Calculated properties

Formula	Space group	Functional	Cell volume per atom [Å^3/atom]	experimental value
Mg₄Ag₁₁Be	I4/mmm	r²SCAN	17.0	-
KF	P6₃/mmc	r2SCAN+rVV10	18.4	KF (Fm-3m): volume 19.11 Å³/atom (diffraction)
Ca₃SiO₅	P4/ncc	r²SCAN	13.2	Ca3SiO5 (Cm): volume 13.36 Å³/atom (diffraction)
CaZr2O5	C2/c	r²SCAN	13.0	-